[PBE0@PBE] Mg2RbCsCl6 (P-6m2), -2% biaxial strain in the (0001) plane: calculated direct gap Eg,dir = 7.180 eV
[CHGNet 0.3.0 (machine-learned potential)] FeMnIn2O6 (P-6m2): volume = 12.3 Å³/atom
[PBEsol] Sn4SSe2Te (Pmmm): volume = 26.7 Å³/atom
[PBEsol] NiCu (P-6m2): density = 9.434 g/cm^3, mean distance to the closest neighbouring atom = 2.463 Å, cell length a = 2.463 Å, lattice parameter c = 4.094 Å, mean Ni-site bond distance (CN = 12) = 2.478 Å
[PBE] SiGe2C (P-4m2), +1% uniaxial strain along [100] (remark: without LO-TO splitting): highest phonon wavenumber at q = 0 (without LO–TO splitting) = 549 cm⁻¹
[PET-OMAD-S (machine-learned potential)] fcc Pb: volume = 30.1 Å³/atom; vs experimental value: volume = 30.32 Å³/atom (diffraction)
[rigid-ion Morse (force field)] ZnMg3Si2O8 (R-3m): C44 = 95.86 GPa
[PET-MAD-S 1.6 (machine-learned potential)] PbCsI3 (I4/mcm): volume = 49.2 Å³/atom; vs experimental value: PbCsI3 (Pnma): volume = 47.46 Å³/atom (295 K, diffraction)
[LDA] CoRu2Ni (P-6m2): electronic DOS in a window of about ±0.2 eV centered on the Fermi energy = 1.155 states/eV per atom, mean carrier speed at the Fermi energy = 3.328 10⁵ m/s, spin polarization near the Fermi level = 7.45 %, largest local spin magnetic moment μ_spin = 0.788 μ_B
[r²SCAN+rVV10] SbBiSeTe2 (R3m) (remark: doubtful: it includes the strain energy of another functional's geometry): ΔHf = -0.26 eV atom⁻¹
[r2SCAN] NiAg2Al5 (Pmm2), +1.2% biaxial strain in the (001) plane: electronic DOS in a window of about ±0.2 eV centered on the Fermi energy = 0.305 states/eV per atom
[LDA] VHfB2 (Pmn21), on the lattice of HfTiB2: calculated band gap = 0.00 eV